Simulation summary

Task: estimate the GGA-PBE result for HfTiSi₂ (Pmmm).
Answer: density of states within about 0.2 eV of the Fermi energy 0.516 states/eV per atom and average Fermi velocity 4.329 10⁵ m/s

Q: What does r2SCAN+D3(BJ) give for MoReS4 (P-6m2)?
A: The density of states within about 0.2 eV of the Fermi energy is 0.590 states/eV per atom.

Task: estimate the GGA-PBE result for hcp Fe (P63/mmc) (+1.5% uniaxial strain along [11-20]) (remark: doubtful).
Answer: average lateral strain -0.327 %

Q: What does MACE-MPA-0 (machine-learned potential) give for NaBiZr2O6 (R3)?
A: The formation enthalpy is -2.7 eV atom⁻¹.

Task: estimate the PET-MAD-S 1.6 (machine-learned potential) result for LiBiF6 (R-3).
Answer: volume per atom 13 Å³ per atom
As measured, LiBiF6 (R-3) has a volume of 13.55 Å³/atom (diffraction).

Task: estimate the MACE-MPA-0 (machine-learned potential) result for Si₂SnGe (P-4m2).
Answer: incompressibility 70 GPa

Q: What does HSE06@PBE give for a 2D sheet of PbO (+1.5% biaxial strain in its plane)?
A: The valence band maximum below the vacuum level is 5.4 eV.

Task: estimate the GGA-PBEsol result for a 2D sheet of WMoS₄ (+1.5% biaxial strain in its plane).
Answer: strain energy 6.634 meV per atom and average in-plane stress (tensile positive) 2.534 N/m

Task: estimate the r2SCAN meta-GGA result for HfTa₄W₂C₇ (R3m).
Answer: density of states within about 0.4 eV of the Fermi energy 0.324 states/eV per atom

Q: What does GGA-PBE give for a 2D sheet of SnSb₂S₂Te₂ (remark: doubtful)?
A: The electron affinity (EA) is 4.8 eV.

Q: What does HSE06 hybrid DFT give for carobbiite (KF) (+2% uniaxial strain along [001], other dimensions held)?
A: The theoretical VBM–CBM gap is 8.2 eV.
When unstrained KF (Fm-3m) is measured, the band gap is 10.8 eV.

Q: What does GGA-PBEsol give for Sc (R-3m) (+2% biaxial strain in the (0001) plane)?
A: The density of states within about 0.2 eV of the Fermi energy is 1.867 states/eV per atom, the average Fermi velocity is 2.153 10⁵ m/s, the strain energy is 6.730 meV per atom and the ⟨σ_∥⟩ (tension positive) is 2.209 GPa.

Task: estimate the GGA-PBE result for Ge₅C (P-62m).
Answer: a 6.590 angstrom, cell length c 6.138 angstrom, volumetric mass density 5.397 g/cc, mean distance to the closest neighbouring atom 2.117 angstrom, smallest first-neighbour distance of germanium 2.072 angstrom and maximum first-shell Ge–neighbour separation r_max 2.489 angstrom

Q: What does EAM (force field) give for B19 TiPt (Pmma)?
A: The volume per atom is 16 Å³ per atom.
Experiment gives TiPt (Pm-3m) a volume of 16.26 Å³/atom (diffraction).

Q: What does SevenNet-0+D3(BJ) (machine-learned potential) give for Cu₂V₄O₁₁ (C2/m)?
A: The wavenumber of the lowest-lying optical phonon at the Brillouin zone centre (negative if imaginary) is -25.65 cm-1.

Task: estimate the r2SCAN meta-GGA result for WTaSi₂ (P-6m2).
Answer: formation enthalpy -0.1 eV atom⁻¹

Q: What does r2SCAN meta-GGA give for a 2D sheet of ZrTiS₂Se₂ (+2% uniaxial strain along a shortest lattice vector) (remark: doubtful)?
A: The electron affinity (EA) is 5.5 eV.

Task: estimate the DFT-LDA result for Al4PSb3 (Pmm2).
Answer: formation enthalpy -0.3 eV atom⁻¹

Q: What does DFT-LDA give for Pb₃S₂Se (P-3m1) (remark: without LO-TO splitting)?
A: The maximum zone-center phonon frequency (no LO-TO splitting) is 235 cm-1.

Q: What does r2SCAN meta-GGA give for PtAgCu₂ (P2)?
A: The density of states within about 0.2 eV of the Fermi energy is 0.340 states/eV per atom.

Task: estimate the DFT-LDA result for LaYAl₂O₆ (I-42m).
Answer: directional harmonic mean hole mass ⟨1/m_h*⟩⁻¹ 1.054 mₑ

Task: estimate the MACE-MPA-0 (machine-learned potential) result for Sr2ScNbO6 (P4/mmm).
Answer: G_Hill 84.19 GPa, Young's modulus (Voigt–Reuss–Hill average) 212.1 GPa, C11 305.9 GPa, C12 74.44 GPa, C13 74.52 GPa and C33 268.2 GPa

Task: estimate the PBE+U result for CsScMn₂F₁₀ (Pmma).
Answer: largest local spin magnetic moment μ_spin 3.950 μ_B

Q: What does GGA-PBEsol give for c-BAs (+0.5% biaxial strain in the (001) plane)?
A: The theoretical VBM–CBM gap is 1.0 eV.
Measurements on unstrained BAs (cubic (zinc blende), F-43m) find a band gap of 1.82 eV (single crystal, 300 K, UV-visible absorption).

Task: estimate the vdW-DF result for BVO₄ (I-4) (+1.6% uniaxial strain along [110]) (remark: doubtful).
Answer: electron band mass 2.86 mₑ

Task: estimate the GGA-PBE result for a 2D sheet of MoSeTe (+1.5% uniaxial strain along a shortest lattice vector) (remark: doubtful).
Answer: valence band maximum below the vacuum level 4.8 eV

Q: What does PET-MAD-S 1.6 (machine-learned potential) give for NbPtSi₂ (Pmmm)?
A: The formation enthalpy is -0.5 eV atom⁻¹.

Q: What does GGA-PBEsol give for MnIrAl₂ (P4/mmm)?
A: The net magnetization is 0.4 μB/atom.

Q: What does GGA-PBE give for Cu₂InGaSe₄ (Fmm2)?
A: The volume per atom is 24 Å³ per atom.

Q: What does LDA (VWN) give for rock salt TiC?
A: The density of states within about 0.2 eV of the Fermi energy is 0.155 states/eV per atom and the average Fermi velocity is 5.521 10⁵ m/s.

Task: estimate the PET-OMat-S (machine-learned potential) result for WC-type NbN (P-6m2) (-0.8% biaxial strain in the (10-10) plane).
Answer: volume per atom 11 Å³ per atom
As measured, unstrained NbN (P-6m2) has a volume of 10.44 Å³/atom (diffraction).

Q: What does r2SCAN+rVV10 give for NaCuCl₂ (R-3m)?
A: The electron band mass is 0.35 mₑ.